Q: What does LDA give for UO2 (space group Fm-3m)?
A: The U spin moment is 1.60 μB.
In experiments on it, the ordered moment is 1.74 μB (fluorite, for U, 5 K).

Task: estimate the MS2 result for RbInS2 (space group C2/c).
Answer: E_f -1.02 eV/atom

Task: estimate the rev-vdW-DF2 result for monoclinic strontium aluminate.
Answer: a 5.193 Å, lattice parameter b 8.833 Å, c lattice constant 8.440 Å and unit-cell angle β 93.59 deg
Experimentally, it has a = 8.447, b = 8.816, c = 5.163 Å (diffraction, on the paper's own axes).

Q: What does revTPSS give for Tm2CdS4 (space group Fd-3m)?
A: The a is 11.129 Å.
As measured, Tm2CdS4 (Fd-3m) has a = 11.1 Å (spinel).

Task: estimate the CAM-B3LYP result for scheelite-type SrMoO4 (space group I41/a) (on the r2SCAN structure).
Answer: calculated Eg (direct) 8.46 eV

Task: estimate the BLYP result for FeSb2O4 (space group No. 135).
Answer: Fe spin moment 3.37 μB
Measurements on it find an ordered moment of 3.8 μB (for Fe, 4.2 K, neutron powder diffraction).

Q: What does rVV10 give for lithium fluoride (LiF) (space group No. 225)?
A: The c33 is 126 GPa, the c44 is 62.1 GPa and the c66 is 62.1 GPa.
Experiment gives LiF (Fm-3m) a C44 of 62.8 GPa (cubic, single crystal, 298 K).

Q: What does G0W0@r2SCAN give for calcium zinc oxysulfide (CaZnOS) (space group No. 186) (at the r²SCAN equilibrium geometry)?
A: The calculated Eg (direct) is 4.60 eV.
When it is measured, the optical gap is 4.5 eV (the peak of the host exciton's band, not its onset, at 10 K, by luminescence excitation spectroscopy, on a powder).